DFT results

According to HSE06, GeSi2 in Imma (at 2 GPa) has a calculated bandgap energy of 1.02 eV.

At the HSE06 level, Rb2AuCuSe2 in No. 12 shows a calculated bandgap energy of 2.33 eV.

At the revM06 level, ordered CdSe0.5S0.5 in No. 115 shows a calculated bandgap energy of 3.04 eV.

At the LDA level, PdAg in No. 70 shows a calculated bandgap energy of 0.00 eV.

According to HSE03+SOC, bcc Nb has a calculated bandgap energy of 0.00 eV. Experimentally, it has a band gap of 0 eV (a metal, no gap).

According to AM05, K3AlP2 in Ibam (+2.4% biaxial strain in the (001) plane, other dimensions held) has a calculated bandgap energy of 0.80 eV.

At the r2SCAN level, YAlO3 in P3m1 (-2% biaxial strain in the (0001) plane) shows a calculated bandgap energy of 3.69 eV.

According to PBEsol, KSbTe2 in No. 166 has a calculated bandgap energy of 0.72 eV.

According to HISS+SOC, La6LuScO2 in Fm-3m (-1% biaxial strain in the (001) plane) has a calculated bandgap energy of 0.00 eV.

At the PBEsol+DMFT level, Sr2RuGaO6 in No. 225 (remark: not the ground state) shows a calculated bandgap energy of 1.12 eV.

At the RS-DDH level, ScBa2TaO6 in No. 38 shows a calculated bandgap energy of 3.33 eV. When ScBa2TaO6 (Fm-3m) is measured, the band gap is 4.66 eV (powder, diffuse reflectance).

At the B3LYP level, NiSnO3 in No. 148 (uniaxially strained by -2.25% along [11-20]) shows a calculated bandgap energy of 3.42 eV.

At the PBEsol level, Hg6SSe2Te3 in No. 156 (same cell size and shape as Cd6SSe2Te3) shows a calculated bandgap energy of 0.00 eV.

According to PBEsol, ordered Cd0.25Zn0.75S in No. 38 has a calculated bandgap energy of 1.76 eV. When Cd0.25Zn0.75S (alloy, P63mc) is measured, the band gap is 3.2 eV (film, optical absorption).

At the DD-r2SCANH level, La5YO9 in No. 156 shows a calculated bandgap energy of 6.11 eV.

At the HISS level, FrRbAg2Te2 in No. 164 (applied [11-20]–[1-100] shear of +3.38%) shows a calculated bandgap energy of 1.44 eV.